Calculated properties

compound & space group & experimental value & method & atomic volume [Å³/atom] \\
\hline
Na4P2Se6 & #14 & - & r2SCAN+rVV10 & 26.0 \\
Ca36N11Te18F & #5 & - & HSEsol & 24.4 \\
ilmenite-type MgGeO3 & R-3 & volume = 9.67 Å³/atom (diffraction) & DFT-HSE06 & 9.7 \\
PbSi2O5 & #52 & - & DFT-HSE06 & 14.5 \\